First-principles data

ruthenium diphosphide (Pnnm) (with the lattice vectors of RuAs2) was studied in DFT-PBE, where its compression modulus equals 81 GPa.
HfZrV2Si4 (Pmm2) (with the lattice vectors of HfZrTi2Si4) was studied in DFT-PBEsol, where its N(E) within ~0.2 eV of E_F equals 0.560 states/eV per atom.
Within PBE+D3(BJ), Ge3SiO8 (R-3) (under uniaxial strain of -1.6% in the [1-100] direction) is found to have an electron effective mass of 0.22 m₀.
Within DFT-PBE, In3GaP4 (P-43m) (with the lattice vectors of In3GaAs4) (remark: doubtful) is found to have a polycrystalline P-wave velocity of 4.170 km/s, a polycrystalline shear wave velocity of 2.569 km/s and a Θ_D (elastic) of 277.5 K.
Ba3HfSn2O9 (P-3m1) was studied in DFT-PBEsol, where its electron effective mass equals 0.29 m₀.
MgZn2O3 (Imm2) was studied in DFT-PBEsol (remark: without LO-TO splitting), where its highest-frequency Γ mode without LO–TO splitting equals 540 cm-1.
Within PET-OMat-S (machine-learned potential), La2GaAl2As (Imm2) (ε_biax = +0.8% in the (001) plane) is found to have an E_strain of 1.054 meV atom⁻¹ and a half-trace of the in-plane stress tensor (compression negative) of 0.872 GPa.
Within PET-OMat-S (machine-learned potential), Nd2CoO4 (Fmmm) (remark: not the ground state) is found to have a volume per atom of 12.9 Å^3/atom.
Within SevenNet-0 (machine-learned potential), AgPdNi2Si4 (Pm) (remark: doubtful: it relaxed to a cell whose proportions differ from the given one's by over 8%) is found to have a compression modulus of 131 GPa.
Within optB88-vdW, Ca2AsBr (P-6m2) (remark: without LO-TO splitting) is found to have a highest-frequency Γ mode without LO–TO splitting of 212 cm-1.
monoclinic indium(II) selenide (C2/m) (at 1 GPa) was studied in r2SCAN+rVV10, where its volume per atom equals 25.7 Å^3/atom.
InAl2AsSb2 (P3m1) was studied in DFT-PBE (remark: doubtful), where its G_VRH equals 23.55 GPa, its Young's modulus E in the Hill approximation equals 60.80 GPa, its c11 equals 79.56 GPa, its c12 equals 37.74 GPa, its c13 equals 25.95 GPa and its c33 equals 98.18 GPa.
Within DFT-PBE, RbCuTaN2 (P-4m2) is found to have a unit cell dimension a of 3.775 Å, a c-axis lattice parameter of 6.612 Å, a crystal density of 6.309 g/cm3 and a nearest-neighbor distance averaged over all atoms of 2.275 Å.
Within rev-vdW-DF2, Mo2Sn3S10 (C2/m) (under uniaxial strain of -2.4% in the [010] direction) is found to have a unit cell dimension a of 22.21 Å, a lattice constant b of 3.395 Å, a c-axis lattice parameter of 8.579 Å, a crystal density of 4.561 g/cm3, a nearest-neighbor distance averaged over all atoms of 2.498 Å and a distance from tin to the closest atom in its first coordination shell of 2.536 Å.
ferroelectric sodium nitrite (under uniaxial strain of -0.8% in the [010] direction) was studied in DFT-PBE, where its softest optical mode frequency at q = 0 (negative if unstable) equals 130.2 cm-1.
NbTiSi2 (Cmmm) was studied in DFT-PBE, where its formation energy per atom equals -0.43 eV atom⁻¹.
LiV2O4 spinel was studied in DFT-PBEsol, where its volume per atom equals 9.6 Å^3/atom. In experiments on it, the volume is 10.00 Å³/atom (295 K, diffraction).
AlBN2 (Pmmn) was studied in rev-vdW-DF2, where its volume per atom equals 9.5 Å^3/atom.
Within WC, ReSSe (R3m) is found to have a N(E) within ~0.2 eV of E_F of 0.672 states/eV per atom and an average electron speed at the Fermi level of 3.618 10⁵ m/s.
wurtzite aluminium nitride (P63mc) was studied in DFT-PBEsol, where its static k value equals 8.7. As measured, AlN (P63mc) has a static permittivity of 8.5 (2H).
Within DFT-r2SCAN, KLaZr2O6 (I-42m) (ε_biax = -2.4% in the (001) plane) is found to have an electron effective mass of 1.20 m₀.
Within DFT-PBE, matlockite-type BaFCl (P4/nmm) is found to have a unit cell dimension a of 4.431 Å, a c-axis lattice parameter of 7.328 Å, a crystal density of 4.426 g/cm3 and a nearest-neighbor distance averaged over all atoms of 2.864 Å. In the lab, it shows a = 4.416, c = 7.248 Å (diffraction) and a density of 4.51 g/cm³ (tetragonal, 291 K).
Within r2SCAN+D3(BJ), AuGaNI (R3m) is found to have a volume per atom of 21.1 Å^3/atom.
Within DFT-PBEsol, cubic strontium zirconium oxide (remark: doubtful) is found to have a directionally averaged hole effective mass (harmonic mean) of 1.246 m₀.
Within DFT-PBEsol, Rb4GaVF12 (P-3m1) (under uniaxial strain of -3% in the [0001] direction) is found to have a volume per atom of 16.7 Å^3/atom.
Within DFT-PBEsol, FeCoPt (P3m1) (remark: doubtful) is found to have a magnetization M of 1.54 Bohr magnetons per atom.
Within DFT-PBE, Pt2PdNiSi4 (Pm) (at 8 GPa) is found to have a unit cell dimension a of 5.455 Å, a lattice constant b of 3.468 Å, a c-axis lattice parameter of 5.886 Å, a crystal density of 9.955 g/cm3, a nearest-neighbor distance averaged over all atoms of 2.370 Å and a distance from platinum to the closest atom in its first coordination shell of 2.357 Å.
Ga2AlP3 (P3m1) was studied in MACE-MPA-0 (machine-learned potential), where its volume per atom equals 20.9 Å^3/atom.
Within DFT-r2SCAN, SrPbZrHfO6 (I-4) is found to have a calculated VBM–CBM gap of 3.94 eV.
CdTiO2S (P4/mmm) was studied in optB86b-vdW, where its volume per atom equals 14.7 Å^3/atom.
An atomically thin sheet of SnMoSe4 was studied in DFT-HSE06 (remark: doubtful: this k-mesh is coarse for a metal), where its work function Φ equals 5.72 eV.
Within MACE-MPA-0 (machine-learned potential), Ru4Pt2NiAl7 (P4mm) is found to have a volume per atom of 13.6 Å^3/atom.